Mg3Cu2In2 in R-3m, rhombohedral | DFT (r2SCAN) | average volume per atom 19.0 Å³ per atom
BaAgPO4 in P-421m | B3LYP (remark: doubtful: it includes the strain energy of another functional's geometry) | ΔE vs. I-4 order 62.87 meV atom⁻¹
awaruite (Ni3Fe) | MN12-SX | magnetic moment per atom 1.39 μB/atom [measured: saturation moment per atom 1.2 μB (Cu3Au type, ordered, approximate)]
Ru4Cu3Al3 in Cm, monoclinic, (001) biaxial strain, ε = +1.6% | DFT (r2SCAN) | DOS near EF (about ±0.2 eV) 0.851 states/eV per atom | E_strain 3.981 meV atom⁻¹ | average in-plane stress (σxx + σyy)/2 (tensile > 0) 3.240 GPa
Cu6AgAuZn4 in I4/mmm, tetragonal | PET-OMat-S (machine-learned potential) | average volume per atom 13.6 Å³ per atom
Nb7Co6 in R-3m, +0.5% uniaxial strain along [11-20] | PET-OMat-S (machine-learned potential) | E_strain 0.244 meV atom⁻¹ | uniaxial tensile stress (negative in compression) 1.104 GPa
W2HfS5Te in P3m1, trigonal | sX-LDA | calculated band gap 0.00 eV
BaRh3Cu2 in P6/mmm, hexagonal | DFT (LDA) | DOS near EF (about ±0.2 eV) 1.227 states/eV per atom
Fe3B in I-42m | PET-OMat-S (machine-learned potential) | average volume per atom 9.6 Å³ per atom
C7H3ClN2O2 in P-1 | r²SCAN+D3(BJ) | unit-cell edge length a 7.103 angstrom | b 7.481 angstrom | c lattice constant 7.687 angstrom | crystal density 1.661 g/cm^3 | average distance from each atom to its closest neighbor 1.223 angstrom | shortest bond length from N to its first coordination sphere 1.156 angstrom [measured: a = 7.226, b = 7.761, c = 7.797 Å (single crystal, 294 K, single-crystal X-ray diffraction, on the paper's own axes)]
Fr2PdF6 in Fm-3m | PET-MAD-S 1.6 (machine-learned potential) | lowest optical phonon frequency at Γ (imaginary shown as negative) 60.18 cm⁻¹
AgMnSi in P4/nmm, tetragonal | SevenNet-0 (machine-learned potential) (remark: without LO-TO splitting) | maximum zone-center phonon frequency (no LO-TO splitting) 371 cm⁻¹
Mn2RuIn in F-43m, cubic | MACE-MPA-0 (machine-learned potential) | average volume per atom 15.5 Å³ per atom
Sr2CuNiO3Se in P4/nmm | MACE-MPA-0 (machine-learned potential) | average volume per atom 16.4 Å³ per atom
DyAgCu4 in F-43m, cubic, (111) biaxial strain, ε = -2% | DFT (r2SCAN) | magnetic moment per atom 0.82 μB/atom [measured: unstrained DyAgCu4 (AuBe5 type, F-43m): saturation moment per atom 1.47 μB (polycrystal, 4.2 K, extrapolated to infinite field, Faraday magnetization)]
CsSnH in P2_1/m, monoclinic | PET-OMat-S (machine-learned potential) | average volume per atom 35.3 Å³ per atom